Simulation summary

As measured, unstrained Sn (Fd-3m) has a volume of 34.19 Å³/atom (diffraction). When α-elemental tin (+1.5% biaxial strain in the (001) plane) is calculated with PET-OMat-S (machine-learned potential), the atomic volume is 37.3 Å³ per atom. We ran PET-OMAD-S (machine-learned potential) on ordered Hf<sub>1.5</sub>Zr<sub>1.5</sub>N<sub>2</sub> (space group C2/m) and found that its lowest Γ-point phonon frequency excluding acoustic modes (imaginary reported as negative) is 93.78 1/cm. When Al<sub>6</sub>P<sub>5</sub>N (space group P31m) is calculated with DFT-PBEsol, the transverse acoustic velocity v<sub>T</sub> in polycrystalline form is 4.441 km/s and the Debye temperature Θ<sub>D</sub> from the average sound velocity is 559.4 K. We ran DFT-r2SCAN on ThPb<sub>3</sub> (space group Pm-3m) and found that its Voigt–Reuss–Hill shear modulus is 19.18 GPa, its E<sub>Hill</sub> is 52.32 GPa, its elastic constant C<sub>11</sub> is 78.23 GPa, its elastic constant C<sub>12</sub> is 56.75 GPa, its elastic constant C<sub>44</sub> is 28.27 GPa and its Poisson's ratio (Hill) is 0.364. As measured, unstrained BaTiO3 (tetragonal perovskite, P4mm) has a highest zone-centre phonon of 520 cm⁻¹ (powder, 300 K, Raman spectroscopy). We ran MACE-MPA-0 (machine-learned potential) on cubic perovskite barium metatitanate (-4.5% biaxial strain in the (001) plane, other dimensions held) (remark: without LO-TO splitting) and found that its maximum zone-center phonon frequency (no LO-TO splitting) is 537 1/cm. We ran DFT-r2SCAN on AlB<sub>5</sub>P<sub>6</sub> (space group Amm2) (at 2 GPa) and found that its electronic DOS in a window of about ±0.4 eV centered on the Fermi energy is 0.065 states/eV per atom. We ran PET-OMat-S+D3(BJ) (machine-learned potential) on delafossite CuInO2 (space group R-3m) (+1% biaxial strain in the (0001) plane) and found that its elastic strain energy is 1.595 meV atom⁻¹ and its average in-plane stress (σ<sub>xx</sub> + σ<sub>yy</sub>)/2 (tensile > 0) is 1.782 GPa. When Al<sub>3</sub>NP<sub>2</sub> (space group P3m1) (+3% biaxial strain in the (0001) plane) is calculated with DFT-PBE (remark: without LO-TO splitting), the maximum zone-center phonon frequency (no LO-TO splitting) is 656 1/cm. When ordered Sr<sub>5</sub>Ge<sub>1.5</sub>Si<sub>1.5</sub> (space group F222) (+3% biaxial strain in the (100) plane) is calculated with DFT-PBEsol, the atomic volume is 32.9 Å³ per atom. When WVO<sub>4</sub> (space group Cmmm) is calculated with DFT-PBE, the atomic volume is 10.8 Å³ per atom. When Cu2PdSn (space group Fm-3m) is calculated with DFT-PBEsol, the electronic DOS in a window of about ±0.2 eV centered on the Fermi energy is 0.330 states/eV per atom and the avg. Fermi velocity v<sub>F</sub> is 9.780 10⁵ m/s. We ran DFT-PBEsol on lanthanum copper oxyselenide (space group P4/nmm) (-1% uniaxial strain along [100]) and found that its static relative permittivity is 19.8. When orthorhombic SrCuO<sub>2</sub> is calculated with DFT-PBE, the atomic volume is 14.7 Å³ per atom. When HgB2TiO6 (space group R-3) (+0.75% biaxial strain in the (0001) plane) is calculated with DFT-PBE, the theoretical bandgap energy is 2.01 eV. When Au<sub>4</sub>Co<sub>5</sub>Sn<sub>3</sub> (space group P3m1) is calculated with DFT-PBEsol, the atomic volume is 15.5 Å³ per atom. We ran optB86b-vdW on Ca2TiSnO6 (space group Pmm2) (remark: doubtful) and found that its CBM effective mass is 1.80 m₀. When Fe<sub>4</sub>MnNi<sub>2</sub> (space group R-3m) is calculated with DFT-PBE, the density is 8.081 g/cm³, the mean nearest-neighbour (NN) spacing is 2.445 angstrom, the a is 4.041 angstrom, the lattice parameter c is 17.25 angstrom and the average distance from the Mn site to its 8 nearest neighbors is 2.477 angstrom. We ran PET-OMat-S (machine-learned potential) on MgLi<sub>2</sub>SiS<sub>4</sub> (space group Pmn2<sub>1</sub>) and found that its formation energy per atom is -1.18 eV/atom. We ran revPBE+D3(BJ) on germanium(II) fluoride (space group Pnma) (-1.5% biaxial strain in the (001) plane) and found that its CBM effective mass is 1.00 m₀. We ran DFT-PBEsol on Hf<sub>4</sub>TiCN<sub>4</sub> (space group R3m) (-4.5% biaxial strain in the (0001) plane) and found that its a is 3.023 angstrom, its lattice parameter c is 39.87 angstrom, its density is 13.10 g/cm³, its mean nearest-neighbour (NN) spacing is 2.180 angstrom, its shortest Hf–neighbor distance in the first coordination shell is 2.199 angstrom and its distance from Hf to its farthest first-shell neighbor is 2.238 angstrom. Measurements on AlN (F-43m) find a highest zone-centre phonon of 646 cm⁻¹ (film, infrared spectroscopic ellipsometry). We ran PET-MAD-S 1.6 (machine-learned potential) on aluminium nitride (+2% uniaxial strain along [11-20], other dimensions held) (remark: without LO-TO splitting) and found that its maximum zone-center phonon frequency (no LO-TO splitting) is 721 1/cm. We ran r²SCAN+D3(BJ) on ordered ZrSe<sub>1.5</sub>Te<sub>0.5</sub> (space group P3m1) and found that its formation energy per atom is -1.29 eV/atom. We ran DFT-PBEsol on Ba2ZrPbO6 (space group P4/mmm) and found that its atomic volume is 15.2 Å³ per atom. We ran DFT-PBEsol on Co<sub>2</sub>AgCu (space group P2/m) (+2.25% biaxial strain in the (001) plane) and found that its a is 4.486 angstrom, its unit cell dimension b is 2.649 angstrom, its lattice parameter c is 4.504 angstrom, its density is 9.472 g/cm³, its mean nearest-neighbour (NN) spacing is 2.605 angstrom and its shortest Cu–neighbor distance in the first coordination shell is 2.605 angstrom. When magnesium scandium sulfide thiospinel (-3% biaxial strain in the (001) plane) is calculated with PET-OMat-S (machine-learned potential), the elastic strain energy is 9.595 meV atom⁻¹ and the average in-plane stress (σ<sub>xx</sub> + σ<sub>yy</sub>)/2 (tensile > 0) is -2.439 GPa. When Pb<sub>2</sub>Si<sub>3</sub>C<sub>2</sub>Ge<sub>3</sub> (space group R3m) (on the lattice of Sn2Si3C2Ge3) is calculated with SCAN, the theoretical bandgap energy is 0.00 eV. We ran LAK on Pb<sub>2</sub>SnTiO<sub>6</sub> (space group P4mm) and found that its formation energy per atom is -2.22 eV/atom. Experiment gives PtNi3 (Cu3Au type, Pm-3m) at ambient pressure a saturation moment per atom of 0.415 μB (0 K, ordered state). We ran TPSS on L12 PtNi<sub>3</sub> (space group Pm-3m) (at 6 GPa) and found that its net spin moment is 0.61 μB per atom. When CuCrO2 (space group R-3m) (at 6 GPa) is calculated with DFT-PBE, the electronic DOS in a window of about ±0.2 eV centered on the Fermi energy is 0.602 states/eV per atom, the avg. Fermi velocity v<sub>F</sub> is 3.000 10⁵ m/s and the spin polarization ratio near the Fermi energy is 53.02 %. We ran DFT-r2SCAN on MoCrO<sub>6</sub> (space group Amm2) (+0.75% biaxial strain in the (001) plane) and found that its m<sub>h</sub>* (harmonic average over directions) is 1.535 m₀, its elastic strain energy is 0.746 meV atom⁻¹ and its average in-plane stress (σ<sub>xx</sub> + σ<sub>yy</sub>)/2 (tensile > 0) is 1.297 GPa. When ordered Sc<sub>0.75</sub>Al<sub>0.25</sub>N (space group R-3m) is calculated with PET-OMat-S (machine-learned potential), the atomic volume is 10.8 Å³ per atom. When Co2NiSi6 (space group P-3m1) is calculated with TPSS, the electronic DOS in a window of about ±0.2 eV centered on the Fermi energy is 0.219 states/eV per atom.